Simulation summary

| Formula | Symmetry | measured | Method | Result |
|---|---|---|---|---|
| orthorhombic LaYAu | Pnma, no. 62 | - | r²SCAN | E_f -0.6 eV per atom |
| Li4Ba3Bi4 | Immm | - | r²SCAN+rVV10 | net spin moment 0.0 μB/atom |
| ThAgAsO | P4/nmm | - | r²SCAN | bulk modulus K 117 GPa |
| rhombohedral Rb2KAu3As2 | R-3m, no. 166 | - | HSE06 | theoretical energy gap 1.7 eV |
| trigonal Hf2Se | P-3m1, no. 164 | - | r²SCAN | net spin moment 0.0 μB/atom |
| tetragonal Li2BaBi2 | P4/nmm, no. 129 | - | r²SCAN | E_f -0.8 eV per atom |
| BaNb2O6 | C2/m | BaNb2O6 (C2221): band gap = 3.84 eV (powder, diffuse reflectance) | HSE06 | theoretical energy gap 5.1 eV |
| tetragonal CaPtSi | I4_1md, no. 109 | - | r²SCAN | decomposition energy ΔE_d (compound minus competing phases) 22 meV/atom; total density of states (TDOS) at E_F 0.40 per eV per atom |